DFT results

compound & symmetry & system & observed & method & result \\
\hline
Al$_{2}$GaBAs$_{4}$ & P$\bar{4}$2m, No. 111 & +1.2% equibiaxial strain in (001) & - & DFT-LDA & calculated band gap 0.54 eV \\
BiSbTe3 & P21/m & +1% biaxial strain in the (001) plane, other dimensions held & - & HSE03 & calculated smallest direct gap 0.366 eV \\
VCrH & Cm, No. 8 & +4.5% equibiaxial strain in (001) & - & SCAN & density of states within about 0.2 eV of the Fermi level 0.523 states/eV per atom; mean Fermi velocity 3.368 10⁵ m/s \\
Mo3P & I-42m & - & volume = 14.46 Å³/atom (173 K, diffraction) & DFT (PBEsol) & volume 14.2 Å³/atom \\